{"compound": "cubic Laves phase yttrium dialuminide", "method": "GGA-PBE", "bulk modulus [GPa]": 80, "expt.": "bulk modulus = 80 GPa"}
{"compound": "Li6NiCl8", "space_group": "No. 225", "method": "r2SCAN+rVV10", "bulk modulus [GPa]": 34}
{"compound": "Hf6Hg2Se", "space_group": "No. 189", "method": "r²SCAN", "bulk modulus [GPa]": 130}
{"compound": "NbMnGe", "space_group": "P-62m", "method": "r²SCAN", "bulk modulus [GPa]": 153}
{"compound": "Ca2Pb3O8", "space_group": "No. 166", "method": "r2SCAN+rVV10", "bulk modulus [GPa]": 103}
{"compound": "GdMoN2S", "space_group": "Cmcm", "method": "GGA-PBE", "bulk modulus [GPa]": 120}
{"compound": "La2Ir9Pb2B4", "space_group": "No. 191", "method": "r²SCAN", "bulk modulus [GPa]": 173}
{"compound": "B1 lithium chloride", "method": "r²SCAN", "bulk modulus [GPa]": 35, "expt.": "bulk modulus = 29.53 GPa (rock salt, 295 K, isothermal, ultrasonic pulse)"}
{"compound": "SrAgSi", "space_group": "No. 187", "method": "r²SCAN", "bulk modulus [GPa]": 54}
{"compound": "Ba2Si", "space_group": "Pnma", "method": "r2SCAN+rVV10", "bulk modulus [GPa]": 25}
{"compound": "BiReO4", "space_group": "No. 63", "method": "GGA-PBE", "bulk modulus [GPa]": 133}
{"compound": "TiCu", "space_group": "No. 51", "method": "GGA-PBE", "bulk modulus [GPa]": 127}
{"compound": "Th7Os3", "space_group": "No. 186", "method": "r²SCAN", "bulk modulus [GPa]": 82}
{"compound": "Gd3YSbAs3", "space_group": "Pm-3m", "method": "r²SCAN", "bulk modulus [GPa]": 74}
{"compound": "WCoP2", "space_group": "P63/mmc", "method": "r²SCAN", "bulk modulus [GPa]": 229}
{"compound": "Ca2EuMg2", "space_group": "P42/mnm", "method": "GGA-PBE", "bulk modulus [GPa]": 22}
{"compound": "RhIr3GeSi3", "space_group": "No. 6", "system": "spin polarisation off", "method": "r²SCAN", "bulk modulus [GPa]": 212}
{"compound": "AgSr2CuO4", "space_group": "P4/mmm", "method": "r²SCAN", "bulk modulus [GPa]": 112}
{"compound": "La2NiSnTe", "space_group": "No. 194", "method": "r²SCAN", "bulk modulus [GPa]": 65}
{"compound": "Tc4CH", "space_group": "Cmcm", "method": "r²SCAN", "bulk modulus [GPa]": 296}
{"compound": "LaPaO4", "space_group": "No. 141", "method": "r2SCAN+rVV10", "bulk modulus [GPa]": 199}
{"compound": "Na2NiC2", "space_group": "No. 164", "method": "r2SCAN+rVV10", "bulk modulus [GPa]": 54}
{"compound": "BaAl2O(BO3)2", "space_group": "C2", "method": "r²SCAN", "bulk modulus [GPa]": 42}
{"compound": "CaFeOS", "space_group": "P63mc", "method": "r²SCAN", "bulk modulus [GPa]": 77}
{"compound": "cesium silver indium chloride double perovskite", "space_group": "No. 225", "method": "r²SCAN", "bulk modulus [GPa]": 30}
{"compound": "LuIr2", "space_group": "No. 194", "method": "GGA-PBE", "bulk modulus [GPa]": 210}
{"compound": "CsCl-type RhBe", "method": "GGA-PBE", "bulk modulus [GPa]": 212}
{"compound": "Nb2CoRhB2", "space_group": "No. 26", "method": "r²SCAN", "bulk modulus [GPa]": 263}
{"compound": "CsAg2Br3", "space_group": "No. 63", "method": "r2SCAN+rVV10", "bulk modulus [GPa]": 16}
{"compound": "Tl2SnSb2Se6", "space_group": "No. 147", "method": "r2SCAN+rVV10", "bulk modulus [GPa]": 32}
{"compound": "SrGd2Al2O7", "space_group": "No. 139", "method": "r²SCAN", "bulk modulus [GPa]": 188, "expt.": "bulk modulus = 174.5 GPa (polycrystal, sound velocity)"}
{"compound": "potassium sulfate", "space_group": "No. 164", "method": "r2SCAN+rVV10", "bulk modulus [GPa]": 35}